Crystal  Space group  Method  Remark  Result  measured
Zn3Zr2Ge  Pmm2, #25  DFT-LDA  -  density of states within about 0.2 eV of the Fermi level 0.413 states/eV per atom  -
AgPtCd2  Pmmm, #47  r²SCAN  without LO-TO splitting  highest zone-center phonon frequency 154 cm⁻¹  -
AuKCs3I2Cl  Pm, #6  r²SCAN  doubtful  hole mass (harmonic mean over directions) 1.670 m_e  -
LaSO  Cmce, #64  GGA-PBEsol  -  volume 18.9 Å³ per atom  volume = 19.43 Å³/atom (diffraction)